SnSSe (space group P2/m), sheet, 2 layers | PBEsol+D3(BJ) | ionization potential: 6.2 eV
MoCr (311) surface (space group Fd$\bar{3}$m, #227), 3.6 Å film | DFT-r2SCAN (remark: doubtful) | surface energy: 3.2 J/m²
Co2Pt2Ni3 (space group C2/m) | PET-OMat-S (machine-learned potential) | lowest optical phonon at the zone centre (negative if imaginary): 98.27 cm⁻¹
Ba$_2$La$_2$CoTe$_2$O$_{12}$ (space group R$\bar{3}$, #148) | DFT-PBEsol | elastic constant C44: 48.49 GPa | largest spin moment on one atom: 2.496 μB | Poisson's ratio (Hill average): 0.319 | longitudinal speed of sound in a polycrystal: 4.908 km/s | transverse speed of sound in a polycrystal: 2.531 km/s | elastic Debye temperature: 354.3 K [lab value: ordered moment = 0.63 μB (for Co, 1.6 K, powder neutron diffraction)]
Ta6Ru7 (space group R-3m) | DFT-PBEsol | volume: 16 Å³ per atom
La$_2$CoRhO$_6$ (11$\bar{2}$0) surface (space group R$\bar{3}$, #148), 11.2 Å film | r2SCAN+rVV10 (remark: doubtful: it includes the strain energy of another functional's geometry) | surface energy: 1.4 J/m²
SrHOI (space group Pnma), (010) surface, 10.5 Å film | PBEsol+D3(BJ) | calculated smallest direct gap: 3.763 eV
CrCdO6I (space group P312), (11-20) surface, 10.2 Å film | DFT-PBEsol (remark: not the ground state) | work function: 5.6 eV
LiVTiSe$_4$ (010) surface (space group Cm, #8), 5.2 Å film | DFT-PBEsol | surface energy: 0.6 J/m²
Sc3SiN, (100) film, about 9 Å thick (on the ordered crystal's own axes), with Ga for the outermost Sc | MS0 | calculated band gap: 0.0 eV
zinc telluride (010) surface (space group Pmmn, #59), 19.8 Å film | DFT-PBEsol | electron affinity: 3.6 eV [lab value: ZnTe (cubic, F-43m): electron affinity = 3.5 eV]
CaAu$_{10}$Ag$_2$ (space group P$\bar{1}$, #2), $\mathrm{Zn_{Ag}}$, 1 in 4 | DFT-PBEsol | substitution energy: -0.6 eV
TaMoN (space group P4/nmm, #129) | rev-vdW-DF2 | density of states within about 0.4 eV of the Fermi level: 0.291 states/eV per atom
TaNbW$_4$ (11$\bar{2}$0) surface (space group P$\bar{3}$m1, #164), 9.0 Å film | r2SCAN+SOC (remark: doubtful: it includes the strain energy of another functional's geometry) | surface energy: 3.2 J/m²
Ba2Se3 (space group I41md), Cl substituting for Se (5-fold site), 1 in 18 | r2SCAN+rVV10 (remark: doubtful: it includes the strain energy of another functional's geometry) | substitution energy: -1.5 eV
Mn2Pd3Au6 (space group C2/m), (100) surface, 8.6 Å film | DFT-PBEsol | net magnetic moment: 0.8 μB per atom